Calculated properties

Formula, Space group, Theory, Result, measured
Al1 As2 Ga2 Sb1, I-4m2, PET-OMAD-S (machine-learned potential), "C44 44.04 GPa; νH 0.261; hardness (Vickers, empirical estimate) 5.013 GPa; longitudinal sound speed in the polycrystalline material 4.563 km/s; transverse elastic wave velocity in the polycrystal 2.597 km/s; Debye characteristic temperature from elastic data 295.4 K", -
YZrCo6B4, P6/mmm, MACE-MPA-0 (machine-learned potential), "C44 144.5 GPa; highest phonon frequency at q = 0 for the cell used in the calculation 707.8 1/cm; E_mix (ref. YCo3B2 and ZrCo3B2, both P6/mmm) 18.27 meV/atom; νH 0.275; longitudinal sound speed in the polycrystalline material 7.081 km/s; transverse elastic wave velocity in the polycrystal 3.945 km/s", -
Co-Cu compound CoCu2, I4/mmm, PET-OMat-S (machine-learned potential), C44 88.07 GPa; νH 0.346; longitudinal sound speed in the polycrystalline material 5.107 km/s; transverse elastic wave velocity in the polycrystal 2.476 km/s; Debye characteristic temperature from elastic data 366.9 K, -
As2 Ga5 P2 Sb1, R3m, PET-MAD-S 1.6+D3(BJ) (machine-learned potential), "C44 36.32 GPa; νH 0.248; hardness (Vickers, empirical estimate) 6.119 GPa; longitudinal sound speed in the polycrystalline material 4.904 km/s; transverse elastic wave velocity in the polycrystal 2.838 km/s; Debye characteristic temperature from elastic data 332.1 K", -
InGa2Al2As5, R3m, MACE-MPA-0 (machine-learned potential), "C44 24.72 GPa; νH 0.310; hardness (Vickers, empirical estimate) 4.372 GPa", -
Cd2 Mg1 Se1 Te2, P3m1, PET-MAD-S 1.6 (machine-learned potential), C44 12.95 GPa; νH 0.339; longitudinal sound speed in the polycrystalline material 3.462 km/s; transverse elastic wave velocity in the polycrystal 1.710 km/s; Debye characteristic temperature from elastic data 179.6 K, -
K5Sr2As3, I4/mmm, PET-OMat-S+D3(BJ) (machine-learned potential), C44 11.86 GPa, -
Ga1 In5 P5 Sb1, P3m1, PET-OMat-S (machine-learned potential), "C44 24.91 GPa; νH 0.284; hardness (Vickers, empirical estimate) 4.106 GPa", -
Al2 P1 Sb1, P3m1, PBE, C44 28.10 GPa, -
Cd2 S1 Se1, P3m1, Stillinger-Weber (force field), C44 33.44 GPa; νH 0.240; longitudinal sound speed in the polycrystalline material 4.448 km/s; transverse elastic wave velocity in the polycrystal 2.602 km/s; Debye characteristic temperature from elastic data 289.1 K, -
In2 P1 Sb1, P3m1, PET-OMat-S+D3(BJ) (machine-learned potential), "C44 15.05 GPa; νH 0.331; hardness (Vickers, empirical estimate) 2.847 GPa; longitudinal sound speed in the polycrystalline material 3.768 km/s; transverse elastic wave velocity in the polycrystal 1.895 km/s; Debye characteristic temperature from elastic data 203.1 K", -
beta-Sn3N4, -, SevenNet-0 (machine-learned potential), "C44 19.61 GPa; νH 0.373; hardness (Vickers, empirical estimate) 4.290 GPa; longitudinal sound speed in the polycrystalline material 5.001 km/s; transverse elastic wave velocity in the polycrystal 2.249 km/s; Debye characteristic temperature from elastic data 291.4 K", "Sn3N4 (γ, spinel, Fd-3m): Vickers hardness = 11 GPa"
W-Mo-Ru compound WMoRu6, P-6m2, SevenNet-l3i5 (machine-learned potential), C44 66.46 GPa; νH 0.385, -
Al1 As2 Ga2 P1, I-4m2, PET-OMAD-S (machine-learned potential), "C44 48.26 GPa; νH 0.272; hardness (Vickers, empirical estimate) 5.619 GPa; longitudinal sound speed in the polycrystalline material 5.202 km/s; transverse elastic wave velocity in the polycrystal 2.911 km/s; Debye characteristic temperature from elastic data 344.9 K", -
chalcopyrite ZnSiAs2, I-42d, PBE, C44 55.01 GPa; νH 0.240; longitudinal sound speed in the polycrystalline material 5.221 km/s; transverse elastic wave velocity in the polycrystal 3.052 km/s; Debye characteristic temperature from elastic data 358.3 K, "Debye temperature = 347 K (calorimetric, specific heat)"
YAgF4, R-3m, SevenNet-l3i5 (machine-learned potential), C44 9.82 GPa; νH 0.370; longitudinal sound speed in the polycrystalline material 4.352 km/s; transverse elastic wave velocity in the polycrystal 1.977 km/s; Debye characteristic temperature from elastic data 266.1 K, -